DFT results

Al2PAs (P-4m2), +4.5% shear strain between [001] and [110] by PBE -> strain energy 7.790 meV/atom, σ_shear 2.504 GPa
beta-disodium disulfide by optB88-vdW -> average volume per atom 22.3 Å³ per atom; vs observed: NaS (R-3m): volume = 26.23 Å³/atom (diffraction)
zirconium(IV) carbide (R3m) by MACE-MPA-0 (machine-learned potential) -> formation enthalpy -0.31 eV/atom; vs observed: ZrC (NaCl type, Fm-3m): formation enthalpy = -44 kcal/mol (298 K)
ordered Hf0.25Zr0.25Ti0.5O2 (C222) by r²SCAN -> cell parameter a 5.507 angstrom, lattice constant b 10.11 angstrom, c lattice constant 5.507 angstrom, D_calc 5.343 g/cm3, ⟨dNN⟩ 1.985 angstrom
Ti2S3Se, sheet, +2% uniaxial strain along a shortest lattice vector, other dimensions held by PBE -> strain energy 3.227 meV/atom, 2D uniaxial stress σ (positive in tension) 1.553 N/m
HfMo3N4 (P-3m1) by PET-OMAD-S (machine-learned potential) -> elastic stiffness coefficient c44 231.7 GPa, Poisson's ratio νH in the Hill approximation 0.261, polycrystalline longitudinal sound velocity 7.269 km/s, transverse wave speed cT in a polycrystalline solid 4.137 km/s, θD from elastic constants 631.0 K
ScBi2AlO6 (R3), +2% biaxial strain parallel to (0001) by SCAN -> calculated Eg^dir 3.307 eV
YH2F (P4/mmm) by r²SCAN (remark: doubtful) -> hole effective mass (harmonic mean over directions) 0.732 m0
AgCuAu2Sn2 (Cmcm), +2.4% biaxial strain parallel to (001) by PBE (remark: doubtful) -> strain energy 6.610 meV/atom
InGaN2 (P4/mmm), at 20 GPa by PBEsol -> average volume per atom 10.3 Å³ per atom
diindium pentatelluride (I4/m) by PET-OMat-S+D3(BJ) (machine-learned potential) -> elastic stiffness coefficient c44 13.58 GPa, Poisson's ratio νH in the Hill approximation 0.230, polycrystalline longitudinal sound velocity 2.728 km/s, transverse wave speed cT in a polycrystalline solid 1.615 km/s, θD from elastic constants 165.2 K
PbI2, sheet by optB88-vdW -> conduction-band effective mass 0.29 m0
TaSi3C2Ge2 (P3m1) by GFN1-xTB (tight binding) -> average volume per atom 15.3 Å³ per atom
carborundum (P-6m2) by PET-OMAD-S (machine-learned potential) -> total energy per atom referenced to the zinc-blende (B3) structure 1300 meV/atom
FeCoNi2 (Pmm2), -1% biaxial strain parallel to (001) by PBE -> net magnetic moment μ 1.37 Bohr magnetons per atom
Cr2Ni12P7 (P-6) by PBE -> cell parameter a 9.033 angstrom, c lattice constant 3.418 angstrom
niobium(III) nitride (I4_1md), -2.25% biaxial strain parallel to (001) by r²SCAN -> strain energy 29.89 meV/atom, mean biaxial stress (tension positive) -20.00 GPa
TaW3Mo2 (Cm), -1% axial strain in the [010] direction by CHGNet 0.3.0 (machine-learned potential) -> strain energy 0.567 meV/atom, σ (uniaxial, tension positive) -1.161 GPa
K4SnS4 (P-43m), -0.75% biaxial strain in the (001) plane by PBE -> conduction-band effective mass 0.42 m0
YZr2Ni3Al3 (Ima2) by PBE -> average volume per atom 16.8 Å³ per atom
clinopyroxene MgGeO3 (C2/c) by LDA -> calculated band gap 2.41 eV; vs observed: MgGeO3 (Pbca): optical gap = 5.68 eV (polycrystal, 295 K, diffuse reflectance)
GaB3N3As (Cm), under 2 GPa pressure by LDA (remark: doubtful) -> hole effective mass (harmonic mean over directions) 0.391 m0
Hf3Nb3C4 (P3m1) by r²SCAN -> D_calc 10.12 g/cm3, ⟨dNN⟩ 2.207 angstrom, cell parameter a 3.216 angstrom, c lattice constant 15.79 angstrom, avg. NN distance at the Nb site (3 neighbors) 2.170 angstrom
GaAlAsSb (P3m1), +2% biaxial strain in the (0001) plane by PBEsol -> strain energy 8.422 meV/atom, mean biaxial stress (tension positive) 2.611 GPa
Pd5AgSn2 (Pmm2), under 2.5 GPa pressure by PET-OMat-S (machine-learned potential) -> average volume per atom 16.5 Å³ per atom
ordered Cd0.5Zn2.5P2 (P-42m) by PBEsol -> formation enthalpy 0.06 eV/atom
Zn4As2S (P3m1) by PBEsol -> average DOS within approximately ±0.2 eV of the Fermi level 0.096 states/eV per atom
NaCl-type indium(II) telluride, under 1 GPa pressure by PBE -> average DOS within approximately ±0.2 eV of the Fermi level 0.489 states/eV per atom
Nb3AsP2 (Cm), Cm ordering, 50% unlike pairs by PBE -> configurational energy relative to the ordered Cm structure containing 42% unlike pairs -0.654 meV/atom
TaRu2Ag (Fm-3m), under 5 GPa pressure by PBE -> average volume per atom 15.4 Å³ per atom
ordered Si0.5Ge0.5 (P6_3/mmc) by PBEsol -> incompressibility 82 GPa
AgAl (Pmmn), -1.2% biaxial strain parallel to (010) by EAM (force field) (remark: doubtful: it relaxed to a cell whose proportions differ from the given one's by over 8%; without LO-TO splitting) -> highest Γ-point phonon frequency 263 cm⁻¹